Computed values

orthorhombic Na2CuAs (space group Cmcm, no. 63) by HSEsol (remark: without LO-TO splitting) => top zone-centre optical mode 300 cm⁻¹
orthorhombic Cu2MgGeSe4 (space group Pmn21, no. 31) by r2SCAN (remark: without LO-TO splitting) => top zone-centre optical mode 292 cm⁻¹
triclinic Al2Te2O5(TeO3)2 (space group P1, no. 1) by HSE06 (remark: without LO-TO splitting) => top zone-centre optical mode 927 cm⁻¹
triclinic Cr8O21 (space group P-1, no. 2) by r2SCAN (remark: without LO-TO splitting) => top zone-centre optical mode 1087 cm⁻¹
tetragonal Ag2HgO2 (space group P43212, no. 96) by HSE06 (remark: without LO-TO splitting) => top zone-centre optical mode 605 cm⁻¹
orthorhombic BaSi6N8 (space group Imm2, no. 44) by r2SCAN (remark: without LO-TO splitting) => top zone-centre optical mode 1138 cm⁻¹
rhombohedral LiBi3O6 (space group R3, no. 146) by r2SCANh (remark: without LO-TO splitting) => top zone-centre optical mode 599 cm⁻¹
tetragonal Zn3BeS4 (space group I-42m, no. 121) by B3LYP (remark: without LO-TO splitting) => top zone-centre optical mode 488 cm⁻¹
monoclinic ordered Cd0.5Zn0.5Te0.75Se0.25 (space group C2, no. 5) by HSEsol (remark: without LO-TO splitting) => top zone-centre optical mode 205 cm⁻¹
orthorhombic lanthanum indate by r2SCANh (remark: without LO-TO splitting) => top zone-centre optical mode 627 cm⁻¹
monoclinic Rb2Zn2O3 (space group C2/m, no. 12) by r2SCAN (remark: without LO-TO splitting) => top zone-centre optical mode 654 cm⁻¹
cubic Cu4HfTe4 (space group P-43m, no. 215) by r2SCAN (remark: without LO-TO splitting) => top zone-centre optical mode 224 cm⁻¹
monoclinic vanadium sesquioxide (space group C2/c, no. 15) by r2SCAN+U (remark: without LO-TO splitting) => top zone-centre optical mode 651 cm⁻¹
triclinic Bi2S6O21 (space group P-1, no. 2) by r2SCANh (remark: without LO-TO splitting) => top zone-centre optical mode 1417 cm⁻¹
monoclinic calcium metavanadate (space group C2/m, no. 12) by r2SCAN (remark: without LO-TO splitting) => top zone-centre optical mode 1001 cm⁻¹; vs experiment: highest zone-centre phonon 958 cm⁻¹ (powder, Raman spectroscopy)
orthorhombic NaScSnO4 (space group Pmc21, no. 26) by HSEsol (remark: without LO-TO splitting) => top zone-centre optical mode 730 cm⁻¹
tetragonal ZnInGaSe4 (space group I-4, no. 82) by r2SCANh (remark: without LO-TO splitting) => top zone-centre optical mode 250 cm⁻¹
monoclinic Zr5Ti7O24 (space group Pc, no. 7) by r2SCANh (remark: without LO-TO splitting) => top zone-centre optical mode 886 cm⁻¹
trigonal InGaTeO6 (space group P321, no. 150) by r2SCAN (remark: without LO-TO splitting) => top zone-centre optical mode 763 cm⁻¹
pyrochlore yttrium zirconate by r2SCAN (remark: without LO-TO splitting) => top zone-centre optical mode 778 cm⁻¹
trigonal InAl2As3 (space group P3m1, no. 156) by r2SCANh (remark: without LO-TO splitting) => top zone-centre optical mode 378 cm⁻¹
tetragonal GaSiO3 (space group I41/a, no. 88) by r2SCAN0 (remark: without LO-TO splitting) => top zone-centre optical mode 1203 cm⁻¹
CrVO4-type indium vanadate by r2SCANh (remark: without LO-TO splitting) => top zone-centre optical mode 965 cm⁻¹; vs experiment: highest zone-centre phonon 918 cm⁻¹ (Raman)
orthorhombic SbO(AsO4) (space group P212121, no. 19) by HSE06 (remark: without LO-TO splitting) => top zone-centre optical mode 987 cm⁻¹
monoclinic SrW2O6 (space group C2/m, no. 12) by HSE06 (remark: without LO-TO splitting) => top zone-centre optical mode 796 cm⁻¹
DySbTe3 (space group R3m) by r2SCAN+rVV10 (remark: without LO-TO splitting) => top zone-centre optical mode 176 cm⁻¹
monoclinic potassium gadolinium tungstate by r2SCAN+U (remark: without LO-TO splitting) => top zone-centre optical mode 937 cm⁻¹
rhombohedral Be3Si9B36C (space group R3m, no. 160) by r2SCAN (remark: without LO-TO splitting) => top zone-centre optical mode 1109 cm⁻¹
Ba2Ti3O8 (space group P4bm) by r2SCAN (remark: without LO-TO splitting) => top zone-centre optical mode 911 cm⁻¹
tetragonal Ba4Hf3O10 (space group I4/mmm, no. 139) by PBE0 (remark: without LO-TO splitting) => top zone-centre optical mode 716 cm⁻¹
monoclinic RbBiO2 (space group C2/c, no. 15) by r2SCAN (remark: without LO-TO splitting) => top zone-centre optical mode 553 cm⁻¹
hexagonal La2Si3O9 (space group P63/m, no. 176) by r2SCAN0 (remark: without LO-TO splitting) => top zone-centre optical mode 1109 cm⁻¹